Simulation summary

MgCN2 (space group R-3m) (+0.5% uniaxial strain along [0001]) was studied in rMGGAC, where its calculated energy band gap equals 4.7 eV.

YRhTe (space group F4̄3m, No. 216) (biaxial ε∥ = -1.6%, (111) plane) was studied in DFT (LDA), where its energy difference ΔE with respect to the unstrained lattice equals 7.197 meV per atom and its ⟨σ∥⟩ (tension positive) equals -3.191 GPa.

Within DFT (LDA), TaIr₅Al₄ (space group P4/mmm, No. 123) is found to have a density of states N(E) averaged over approximately EF ± 0.2 eV of 0.194 states/eV per atom.

Within DFT-HSE06, ordered Ba₀.₅Sr₀.₅CaSi (space group Pmn2₁, No. 31) is found to have a formation energy from the elements of -0.5 eV/atom.

Within DFT-r2SCAN, Ti₂HfSb (space group P4/mmm, No. 123) is found to have a mean atomic volume of 19 Å³/atom.

Within DFT-r2SCAN, Ca2IrZnC (space group P4/mmm) is found to have a formation energy from the elements of -0.4 eV/atom.

CaCuGaAl₂ (space group I4mm, No. 107) was studied in DFT-PBEsol, where its density of states N(E) averaged over approximately EF ± 0.2 eV equals 0.340 states/eV per atom, its Voigt–Reuss–Hill shear modulus equals 44.21 GPa, its VRH Young's modulus equals 111.2 GPa, its elastic stiffness c11 equals 137.6 GPa, its elastic stiffness c12 equals 27.89 GPa and its elastic stiffness c13 equals 58.95 GPa.

Within DFT-PBEsol, Hf₄RhZn (space group P4/mmm, No. 123) is found to have a density of states N(E) averaged over approximately EF ± 0.2 eV of 0.633 states/eV per atom, a Voigt–Reuss–Hill shear modulus of 60.58 GPa, a VRH Young's modulus of 158.2 GPa, an elastic stiffness c11 of 210.6 GPa, an elastic stiffness c12 of 105.2 GPa and an elastic stiffness c13 of 109.0 GPa.

Within SCAN, TiSiC₂ (space group P4̄m2, No. 115) is found to have a calculated energy band gap of 0.8 eV.

CaPbF6 (space group R-3) was studied in DFT-PBEsol (remark: without LO-TO splitting), where its highest phonon wavenumber at q = 0 (without LO–TO splitting) equals 506 1/cm.

Within DFT-r2SCAN, ZrTa₂N (space group P4/nmm, No. 129) is found to have a ρab (phonon-limited, 300 K) of 29.16 μΩ cm, a c-axis resistivity due to electron-phonon scattering at 300 K of 44.95 μΩ cm, an electron-phonon coupling constant λ of 0.567 and a 300 K electron mean free path of 3.645 nm.

Within LDA (VWN)+SOC, Lu3Zr2N4 (space group P-3m1) is found to have a density of states N(E) averaged over approximately EF ± 0.2 eV of 0.388 states/eV per atom.

Within rVV10, Sn4TiS4Se6 (space group P3m1) is found to have a lowest optical phonon frequency at Γ (imaginary shown as negative) of -51.91 1/cm.

beta-Si₃N₄ (under 9 GPa pressure) was studied in GFN1-xTB (tight binding), where its mean atomic volume equals 11 Å³/atom. Experiment gives Si3N4 (P63/m) at ambient pressure a volume of 10.39 Å³/atom (150 K, diffraction).

Pt₂AgAu (space group P2/m, No. 10) (biaxial ε∥ = +1%, (001) plane) was studied in DFT-HSE06, where its density of states N(E) averaged over approximately EF ± 0.2 eV equals 0.348 states/eV per atom, its average vF equals 8.291 10⁵ m/s, its energy difference ΔE with respect to the unstrained lattice equals 3.463 meV per atom and its ⟨σ∥⟩ (tension positive) equals 3.060 GPa.

Within DFT-PBEsol, ordered Cd₀.₅Hg₀.₅Te (space group Pmn2₁, No. 31) (under 1 GPa pressure) is found to have a mean atomic volume of 34 Å³/atom.

Within MACE-MPA-0 (machine-learned potential), ordered Mg₀.₈Zn₀.₂S₀.₈Te₀.₂ (space group I4̄, No. 82) (remark: without LO-TO splitting) is found to have a highest phonon wavenumber at q = 0 (without LO–TO splitting) of 318 1/cm.

NbTiMo₂Si₄ (space group Pm, No. 6) was studied in PET-MAD-S 1.6 (machine-learned potential) (remark: doubtful: it relaxed to a cell whose proportions differ from the given one's by over 8%; without LO-TO splitting), where its highest phonon wavenumber at q = 0 (without LO–TO splitting) equals 462 1/cm.

InAu2Bi (space group Pm) (at 4 GPa) was studied in DFT-PBEsol, where its longest Au–X distance (X = first-shell neighbor) equals 3.216 Å and its ΔV/V0 equals -4.040 %.

Al2S2Se (space group Cc) was studied in DFT-r2SCAN (remark: doubtful), where its conduction-band effective mass equals 0.31 m0.

LiAuH₂ (space group R3̄m, No. 166) (uniaxial strain ∥ [0001]: +1.5%) was studied in B1WC, where its calculated lowest direct band-gap energy E_dir equals 1.276 eV.

Within optB86b-vdW, SrZn₂GaGe (space group Imm2, No. 44) (remark: doubtful: it includes the strain energy of another functional's geometry) is found to have a formation energy from the elements of -0.4 eV/atom.

Within DFT-PBEsol, ScAuO2 (space group P63/mmc) is found to have a mean atomic volume of 14 Å³/atom.

Tl₂SrPb₂Se₄ (space group C2/m, No. 12) (in the unit cell of Cs₂SrPb₂Se₄) was studied in DFT-r2SCAN, where its average nearest-neighbour interatomic distance equals 2.935 Å and its ⟨d⟩ from the Tl site to its 14 NNs equals 4.154 Å.

2H delafossite AgAlO₂ (uniaxial strain ∥ [0001]: +1%) was studied in DFT-r2SCAN, where its static dielectric constant equals 10.

Within PBEsol+D3(BJ), Ca₆Si₂SO (space group C2/m, No. 12) is found to have a conduction-band effective mass of 0.20 m0.

wolframite InTaO4 (space group P2/c) (+4.5% shear strain between [100] and [010]) was studied in MACE-MPA-0 (machine-learned potential), where its energy difference ΔE with respect to the unstrained lattice equals 4.188 meV per atom and its tangential stress equals 2.442 GPa.

Within rVV10, CoTeI (space group Pmmn, No. 59) (under 1 GPa pressure) is found to have a density of states N(E) averaged over approximately EF ± 0.2 eV of 0.547 states/eV per atom.

In₇PAs₆ (space group R3m, No. 160) (under 8 GPa pressure) was studied in HISS+SOC, where its calculated lowest direct band-gap energy E_dir equals 1.402 eV.

Within sX-LDA, Ga5Sb3Te3 (space group Pmm2) is found to have a calculated lowest direct band-gap energy E_dir of 0.392 eV.

Within MACE-MPA-0 (machine-learned potential), PbSn₅S₆ (space group C2/m, No. 12) (remark: without LO-TO splitting) is found to have a highest phonon wavenumber at q = 0 (without LO–TO splitting) of 231 1/cm.

Within DFT-r2SCAN, MgTaPt₂ (space group P4/mmm, No. 123) is found to have a unit-cell parameter a of 2.877 Å, a cell length c of 7.647 Å, a density ρ of 15.62 g/cc, an average nearest-neighbour interatomic distance of 2.786 Å and an average distance from Ta to its 12 nearest neighbors of 2.829 Å.